First-principles data

r2SCAN+U run on Ba2MoO4 (I4/mmm) finished: average volume per atom = 16.0 Å³/atom
LDA against the same mixture run on BePt(CN)2 (R3m), compare: mixture finished: energy above the competing phase assemblage in the local-density approximation = 421 meV per atom
DFT (r2SCAN) run on CuAl2PN4 (I-42m) finished: signed distance to the hull of all other phases (positive above) = -46 meV per atom
hybrid DFT (HSE06) run on Li2SiF6 (P-31m) finished: formation energy from the elements = -3.24 eV atom⁻¹; vs observed: Li2SiF6 (P321): formation enthalpy = -688.9 kcal/mol (298 K)
DFT (r2SCAN) run on ScZrPt2 (Amm2) finished: formation energy from the elements = -1.24 eV atom⁻¹
a study of an altermagnet's splitting in HSE06 (with PBE+U's k-mesh correction) run on PbMnF4 (Fdd2) finished: mean AM spin splitting at the HSE06 level = 0.030 eV
DFT (r2SCAN) run on BaB2O3F2 (P2_1) finished: crystallographic density D_x = 4.65 g/cm³, signed distance to the hull of all other phases (positive above) = -19 meV per atom, energy of cohesion = 6.29 eV atom⁻¹
DFT (r2SCAN) run on Mn4Ir4P (P4/nmm) finished: magnetization M = 0.00 μ_B/atom
hybrid DFT (HSE06) run on BOF (Amm2) finished: computed smallest direct gap = 8.98 eV
hybrid DFT (HSE06) run on rock-salt AgCl (Fm-3m) finished: average volume per atom = 22.0 Å³/atom; vs observed: volume = 21.33 Å³/atom (diffraction)
DFT (r2SCAN) run on Pd2TiBO5 (P4/nmm), no spin finished: formation energy from the elements = -1.71 eV atom⁻¹
DFT-PBE run on Cs2Pt (Fm-3m) finished: formation energy from the elements = -0.04 eV atom⁻¹
DFT (r2SCAN) run on K2LiBi (P6/mmm) finished: crystallographic density D_x = 2.61 g/cm³, signed distance to the hull of all other phases (positive above) = 101 meV per atom, energy of cohesion = 1.85 eV atom⁻¹
hybrid DFT (HSE06) run on Li2CuSb (F-43m) finished: computed smallest direct gap = 1.85 eV
DFT-PBE run on BaAlSnBi (I4/mmm) finished: average volume per atom = 32.4 Å³/atom
DFT-PBE run on MnHg (Pnma) finished: max. atomic moment = 3.82 μ_B, magnetisation μ_0M = 0.00 T, magnitude of the spin polarisation of the Fermi-level density of states = 0.0 %, min(E_non-FM) − E_FM = -110 meV per magnetic atom; vs observed: MnHg (Pm-3m): ordered moment = 3.7 μB (powder, for Mn, neutron diffraction)
DFT (r2SCAN) run on Er2CdGe2 (P4/mbm) finished: formation energy from the elements = -0.80 eV atom⁻¹
r2SCAN+U run on Co3O4 (Fd-3m) finished: incompressibility = 220 GPa; vs observed: bulk modulus = 190 GPa
r2SCAN+U run on Ca2VTcO6 (P21/c) finished: max. atomic moment = 1.47 μ_B, magnetisation μ_0M = 0.00 T, min(E_non-FM) − E_FM = -115 meV per magnetic atom
r2SCAN+rVV10 run on KLi2Bi (Pmmn) finished: average volume per atom = 28.5 Å³/atom
hybrid DFT (HSE06) run on ScSiTe3 (R-3) finished: computed band gap = 1.32 eV
DFT (r2SCAN) run on NiFe2O4 (R3m) finished: magnetization M = 0.71 μ_B/atom; vs observed: NiFe2O4 (inverse spinel, Fd-3m): saturation moment per atom = 0.329 μB (extrapolated to 0 K)
DFT (r2SCAN) run on Rb2SnTe3 (C2/m) finished: average volume per atom = 45.6 Å³/atom
r2SCAN+U run on Mn5O8 (C2/m) finished: min(E_non-FM) − E_FM = 6 meV per magnetic atom